Pd6TeSe in Amm2 / r²SCAN / average volume per atom 16.5 Å³/atom
LaRuZn2 in Pnma / r²SCAN / average volume per atom 19.6 Å³/atom
CaPdTe in P-6m2 / r²SCAN / average volume per atom 24.5 Å³/atom
C3H8MgN2O6 in P2_12_12_1 / r2SCAN+rVV10 / average volume per atom 9.9 Å³/atom [experimental value: volume 10.10 Å³/atom (292 K, diffraction)]
PaMoO5 in C2/c / r²SCAN / average volume per atom 13.8 Å³/atom
MnGa12 in Im-3m / r²SCAN / average volume per atom 17.6 Å³/atom
Ba2Rh2Sn in C2/c / r²SCAN / average volume per atom 26.7 Å³/atom
ZrTiZnGa in I-4m2 / r²SCAN / average volume per atom 17.0 Å³/atom
Pb2VO2F5 in P-1 / r²SCAN / average volume per atom 14.4 Å³/atom [experimental value: volume 14.36 Å³/atom (100 K, diffraction)]
Lu5Ge3O in I4/mcm / r²SCAN / average volume per atom 20.9 Å³/atom
La3CoWO6S3 in P6_3/m / r²SCAN / average volume per atom 15.1 Å³/atom
YPt2Ga3 in P6/mmm / r²SCAN / average volume per atom 17.4 Å³/atom